Computed values

According to rev-vdW-DF2, Co3GeNb3Si2Sn in Pm (+2% [100] uniaxial strain) (remark: doubtful: the cells may differ in a second way, such as a distortion that only some of them made, so their differences needn't come from the stated change) has an electronic DOS in a window of about ±0.2 eV centered on the Fermi energy of 0.884 states/eV per atom. According to PBEsol+D3, rock-salt GaAs in Fm-3m has an electronic DOS in a window of about ±0.2 eV centered on the Fermi energy of 0.535 states/eV per atom and an avg. Fermi velocity v_F of 9.709 10⁵ m/s. At the SCAN level, MoRuV2 in Fm-3m shows an electronic DOS in a window of about ±0.2 eV centered on the Fermi energy of 0.394 states/eV per atom. At the SCAN level, ErGa2 in P6/mmm (+1% equibiaxial strain in (10-10)) shows an electronic DOS in a window of about ±0.2 eV centered on the Fermi energy of 0.809 states/eV per atom, an avg. Fermi velocity v_F of 3.587 10⁵ m/s, a near-E_F spin polarization of -55.96 % and a maximum site-projected spin moment of 2.977 Bohr magnetons. According to RPBE, HfN4Sc3 in Pm-3m (+1.5% [001] uniaxial strain) has an electronic DOS in a window of about ±0.2 eV centered on the Fermi energy of 0.152 states/eV per atom, an E(ε) − E(0) of 2.626 meV atom⁻¹ and a longitudinal stress in uniaxial tension (+) or compression (−) of 4.892 GPa. At the r2SCAN meta-GGA level, HfOsSi in P-62m (under uniaxial strain of +2.4% in the [11-20] direction, other dimensions fixed) (remark: doubtful: the average over energy may be far from the value at the Fermi level itself, and can even change the other way) shows an electronic DOS in a window of about ±0.2 eV centered on the Fermi energy of 0.413 states/eV per atom. At the DFT (PBE) level, SnTa2Zn in Pmmm (+0.8% equibiaxial strain in (001)) shows an electronic DOS in a window of about ±0.2 eV centered on the Fermi energy of 0.545 states/eV per atom, an E(ε) − E(0) of 2.153 meV atom⁻¹ and an average in-plane stress (tensile positive) of 2.422 GPa. According to DFT (PBEsol), Ag2AlAsPt2 in P4mm (-1% equibiaxial strain in (100)) has an electronic DOS in a window of about ±0.2 eV centered on the Fermi energy of 0.546 states/eV per atom, an E(ε) − E(0) of 1.091 meV atom⁻¹ and an average in-plane stress (tensile positive) of -1.082 GPa. According to PBE+SOC, B2 RuZr in Pm-3m has an electronic DOS in a window of about ±0.2 eV centered on the Fermi energy of 0.301 states/eV per atom and an avg. Fermi velocity v_F of 6.388 10⁵ m/s. At the r²SCAN+D3(BJ) level, RuBr3 (ruthenium tribromide) in P6_3/mcm (-1.2% equibiaxial strain in (0001)) shows an electronic DOS in a window of about ±0.2 eV centered on the Fermi energy of 0.693 states/eV per atom, an E(ε) − E(0) of 1.168 meV atom⁻¹ and an average in-plane stress (tensile positive) of -0.467 GPa. According to DFT (PBE), C2N2Nb3Ta in I4/mmm has an electronic DOS in a window of about ±0.2 eV centered on the Fermi energy of 0.420 states/eV per atom. At the vdW-DF-C09 level, Sr2Fe2OS2F2 in I4/mmm shows an electronic DOS in a window of about ±0.2 eV centered on the Fermi energy of 0.550 states/eV per atom, a near-E_F spin polarization of -32.76 % and a maximum site-projected spin moment of 3.168 Bohr magnetons. Experimentally, Sr2Fe2OS2F2 (I4/mmm) has an ordered moment of 3.3 μB (for Fe, 12 K, neutron powder diffraction). At the DFT (PBE) level, CoInNi in P6_3/mmc (at a pressure of 8 GPa) shows an electronic DOS in a window of about ±0.2 eV centered on the Fermi energy of 1.155 states/eV per atom and a near-E_F spin polarization of -42.01 %. At the r2SCAN meta-GGA level, Al2AsSb in P4/mmm (at a pressure of 1 GPa) shows an electronic DOS in a window of about ±0.2 eV centered on the Fermi energy of 0.492 states/eV per atom. According to DFT (PBEsol), Cr2HfW2Zr in Imm2 (-0.8% [010] uniaxial strain) has an electronic DOS in a window of about ±0.2 eV centered on the Fermi energy of 0.542 states/eV per atom, an E(ε) − E(0) of 0.878 meV atom⁻¹ and a longitudinal stress in uniaxial tension (+) or compression (−) of -2.083 GPa. At the DFT (PBE) level, CoPdSi2 in P2_1 (+0.5% equibiaxial strain in (001)) shows an electronic DOS in a window of about ±0.2 eV centered on the Fermi energy of 0.441 states/eV per atom, an E(ε) − E(0) of 0.359 meV atom⁻¹ and an average in-plane stress (tensile positive) of 0.941 GPa.